Calculated properties

formula; symmetry; case; functional; remark; result; experimental value
Pt2FeAl(102) surface; #123; slab: large; learned potential, on a structure that it relaxed and DFT didn't; -; oxygen adsorption energy predicted by a machine-learning interatomic potential on a structure optimised by the potential rather than by DFT -0.58 eV; -
Al2SbTe; #164; -; r2SCAN+rVV10; -; atomic volume 30.5 Å³/atom; -
AgPN2; #122; -; r2SCANh; -; calculated VBM–CBM gap 3.19 eV; -
KNa2Cu2AgAs2; #12; -; r²SCAN; -; atomic volume 21.6 Å³/atom; -
double perovskite La2MgSnO6; -; -; r²SCAN; -; net spin moment 0.00 μB/atom; -
RbSnGeSiP3; Pnma; -; r2SCAN+rVV10; -; calculated VBM–CBM gap 1.42 eV; -
Ba6In2O9; #87; -; an optimally tuned hybrid (PBE-based, with a spin-orbit correction); -; offset of the lowest direct gap above the band gap, calculated with the optimally tuned hybrid 0.00 eV; -
monoclinic bismuth scandate; -; -; G0W0 from r2SCAN; -; calculated G₀W₀ quasiparticle band gap 4.18 eV; -
ordered Ca2Sn0.5Ge0.5; #11; -; r²SCAN; -; net spin moment 0.00 μB/atom; -
Bi8Mo4O23(O2); #1; -; HSE; -; calculated VBM–CBM gap 2.74 eV; -
AgAlSnSe4(112) surface; #82; -; r²SCAN; -; surface energy per unit area 0.45 J/m2; -
DyPaO4; #141; -; r²SCAN; -; atomic volume 12.8 Å³/atom; -
Sr7ZnIr16O48; #157; -; HSE; -; calculated VBM–CBM gap 0.46 eV; -
CsGaSe2-mC64(110) surface; -; -; r2SCAN+rVV10; -; surface energy per unit area 0.40 J/m2; -
Zr2Cu2Ga3; #63; -; r²SCAN; -; bulk elastic modulus 130 GPa; -
Ba2PbCeO6; #14; -; r²SCAN; -; atomic volume 16.4 Å³/atom; -
orthorhombic copper germanium selenide; -; -; r²SCAN; -; minimum anti-site pair energy 1.17 eV; -
metaarsenic acid; #2; -; r2SCAN+D4; -; atomic volume 9.3 Å³/atom; -
MgNb2O6; P-3; -; HSE; -; calculated VBM–CBM gap 4.98 eV; MgNb2O6 (Pbcn): optical gap 4.2 eV (single crystal, 15 K, optical absorption edge)
Ni2GaSb; #63; -; r²SCAN; -; net spin moment 0.00 μB/atom; -
CuMg2InS4(211) surface; #121; -; r²SCAN; -; surface energy per unit area 0.73 J/m2; -
Nb11WB12; #44; -; r²SCAN; -; E_f -0.80 eV/atom; -
BaCu2O4; #10; -; r²SCAN; -; net spin moment 0.00 μB/atom; -
SrMg3Rh2; #191; -; r²SCAN; -; "modulus of rigidity 31 GPa; Young's modulus E 80 GPa"; -
Sc4SiS2; #63; neutral vacant S site (Va_{S}), at the S-rich extreme; r²SCAN; -; formation energy E_f 4.70 eV; -
Sr2CuSiI; P63/mmc; -; r2SCAN+rVV10; -; bulk elastic modulus 40 GPa; -
Co2Si-type dinickel germanide(100) surface; -; nonmagnetic calculation; r²SCAN; -; surface energy per unit area 1.37 J/m2; -
La9Pt26B10(105) surface; #139; -; r²SCAN; -; E_vac − EF 3.92 eV; -
Y11CrW12O48; #10; -; r2SCAN+U; the magnetic order is undecided; net spin moment 0.21 μB/atom; -
CoNi2(0001) surface; #166; -; r²SCAN; -; surface energy per unit area 1.92 J/m2; -
CaCuF4; #140; -; r2SCAN+rVV10; -; "Wulff-shape surface energy Σγ_hkl A_hkl/ΣA_hkl 0.80 J/m2; percentage of total facet area from the dominant form in the equilibrium morphology 43 %; flatness of the equilibrium crystal shape 1; elongation of the Wulff shape 1.06; particle sphericity from the Wulff construction 0.94; E_f of a 5 nm nanoparticle -3.015 eV/atom"; -
Mg5Sn2; Ibam; -; r²SCAN; -; net spin moment 0.00 μB/atom; -